Calculated properties

Task: estimate the r2SCAN result for CHfN2Nb2 [No. 164].
Answer: volume 11.3 Å³/atom

Q: What does r2SCAN give for CHf2O [No. 160] (remark: doubtful)?
A: The mean Fermi velocity is 3.398 10⁵ m/s.

Q: What does PBEsol give for BeWO4 [F-43m]?
A: The lowest optical phonon at the zone centre (negative if imaginary) is 32.78 cm⁻¹, the mean electronic relative permittivity is 2.457, the long-wavelength refractive index (mean over directions) is 1.567 and the birefringence (extraordinary less ordinary index) is 0.000.

Task: estimate the MACE-MPA-0 (machine-learned potential) result for shandite-type Ni3Sn2S2 [R-3m] (at 2.5 GPa).
Answer: volume 16.0 Å³/atom
As measured, Ni3Sn2S2 (R-3m) at ambient pressure has a volume of 16.19 Å³/atom (diffraction).

Task: estimate the r2SCAN result for Ti3AlGe [Pm-3m].
Answer: energy of formation 0.23 eV/atom

Q: What does r2SCAN give for D022 vanadium trialuminide [No. 139] (+1% equibiaxial strain in (001))?
A: The lattice constant a is 3.782 Å, the lattice constant c is 8.210 Å, the density is 3.731 g/cm³, the mean distance to the nearest neighbour is 2.674 Å, the shortest distance from V to its first shell of neighbours is 2.674 Å and the longest distance from V to its first shell of neighbours is 2.791 Å.
When unstrained VAl3 (D0_22, I4/mmm) is measured, a = 3.78, c = 8.33 Å.

Task: estimate the PBEsol result for fluorite calcium fluoride (at 8 GPa) (remark: without LO-TO splitting).
Answer: top optical phonon 361 cm-1
In experiments on CaF2 (fluorite, Fm-3m) at ambient pressure, the highest zone-centre phonon is 320 cm⁻¹ (Raman spectroscopy).

Task: estimate the PBEsol result for AuCu3-type In3Y [No. 221] (-4.5% equibiaxial strain in (001)).
Answer: phonon-limited resistivity at 300 K 12.4 μΩ cm
When unstrained In3Y (Pm-3m) is measured, the resistivity is 8 μΩ cm (single crystal, 295 K, four-wire resistance).

Q: What does optB88-vdW give for AlInP2 [No. 115] (keeping the GaAlP2 lattice)?
A: The computed smallest direct gap is 1.946 eV.
Measurements on In0.5Al0.5P (zincblende random alloy, F-43m) find a smallest direct gap of 2.6 eV (film, low-temperature optical absorption).

Task: estimate the MACE-MPA-0 (machine-learned potential) result for AlN3Y2 [No. 164].
Answer: volume 12.6 Å³/atom

Task: estimate the PET-OMat-S+D3(BJ) (machine-learned potential) result for rutile GeO2 [P42/mnm] (+1.5% biaxial strain in the (001) plane).
Answer: volume 9.8 Å³/atom
In experiments on unstrained GeO2 (P42/mnm), the volume is 9.22 Å³/atom (diffraction).

Task: estimate the r2SCAN result for zinc blende ZnS [No. 216].
Answer: computed band gap 2.71 eV
Measurements on ZnS (F-43m) find a band gap of 3.6 eV (β, 0 K).

Q: What does mBJ give for AlBNP [No. 156] (-1% [1-100] uniaxial strain)?
A: The computed smallest direct gap is 2.243 eV.

Q: What does HSE03 give for rock salt strontium sulphide?
A: The computed smallest direct gap is 3.677 eV.
In the lab, it shows a smallest direct gap of 4.83 eV (NaCl structure, 2 K, at X).

Task: estimate the LDA result for NaCl-type potassium hydride.
Answer: volume 20.5 Å³/atom
In the lab, it shows a volume of 23.15 Å³/atom (diffraction).

Q: What does r2SCAN give for LiF [Fm-3m] (+1.5% uniaxial strain along [001])?
A: The mean electron mass is 0.89 m_e.